MgGa2Se4 [I-42m], on the lattice of MgAl2Se4; MS2; calculated energy gap: 1.7 eV [expt.: unstrained MgGa2Se4 (defect chalcopyrite-like, tetragonal, I-4): band gap = 2.96 eV (powder, 300 K, UV-Vis-NIR diffuse reflectance)]